BiSbTeSe2 (space group R3m) was studied in PBEsol, where its high-frequency relative permittivity equals 31.2. Measurements on BiSbTeSe2 (alloy, R-3m) find an electronic permittivity of 35 (in the basal plane, infrared reflectance and interference fringes).
Within HSE06+D3, Ba2O7Si2Zn (space group #15) is found to have a high-frequency relative permittivity of 2.91.
Within r²SCAN+rVV10 with independent particles and G0W0's gap, bismuthinite (Bi2S3) (on the r2SCAN+rVV10 structure) is found to have a high-frequency relative permittivity of 11.7. In experiments on it, the electronic permittivity is 10.9 (orthorhombic).
Within HSEsol, BiITe (space group #156) is found to have a high-frequency relative permittivity of 10.6. As measured, it has an electronic permittivity of 19 (in the basal plane).